- PuRb2O2Cl4 in C2/m, No. 12, (001)-plane biaxial strain: +2.4%: DFT (r2SCAN) net spin moment 0.22 μ_B/atom
- Sc2MnCo3 in P-3m1: DFT (r2SCAN) net spin moment 0.80 μ_B/atom
- Co5IrMo2 in Amm2, No. 38: rev-vdW-DF2 net spin moment 0.20 μ_B/atom
- SnCo2Sc in Pm-3m, No. 221: SOGGA net spin moment 0.30 μ_B/atom [observed: SnCo2Sc (Fm-3m): saturation moment per atom 0.255 μB (at 4.2 or 5 K)]
- Mo2MnMgO8 in P2, No. 3, (010)-plane biaxial strain: -0.5%: hybrid DFT (HSE06) net spin moment 0.42 μ_B/atom
- Sn2Mn2U in I4/mmm, No. 139: MS0 (remark: not the ground state) net spin moment 1.83 μ_B/atom
- Fe6In2SnPb3 in Imm2, at 6 GPa: hybrid DFT (HSE06) (remark: not the ground state) net spin moment 1.32 μ_B/atom
- Al2NiCo2Ru in P3m1, No. 156, 7.5 GPa: DFT (LDA) net spin moment 0.12 μ_B/atom
- Os3Ge in Pm-3m, No. 221: PBEsol+SOC net spin moment 0.13 μ_B/atom
- KFeO3 in Pm-3m, spins up-up-down: hybrid DFT (HSE06) net spin moment 0.44 μ_B/atom
- CrAu2Ni in I-4m2, -3.6% uniaxial strain along [110]: OFR2 net spin moment 0.00 μ_B/atom
- ReZnPb2O6 in I4/m, No. 87: DFT (PBEsol) net spin moment 0.05 μ_B/atom
- Al3Cr4Hf in P4/mmm, No. 123: PBEsol+SOC net spin moment 1.22 μ_B/atom
- Ni4Pt4RuFe in P4mm, No. 99: hybrid DFT (HSE06) net spin moment 0.87 μ_B/atom
- NpAsTe in P4/nmm, No. 129, uniaxial strain ε = +1% along [001]: hybrid DFT (HSE06) net spin moment 1.16 μ_B/atom
- GaFeMnV in P4222, No. 93: DFT (PBEsol) net spin moment 0.23 μ_B/atom [observed: GaFeMnV (alloy, disordered L2_1-type Heusler, Fe/Mn mixed 50:50, Fm-3m): saturation moment per atom 0.23 μB (5 K, isothermal magnetization)]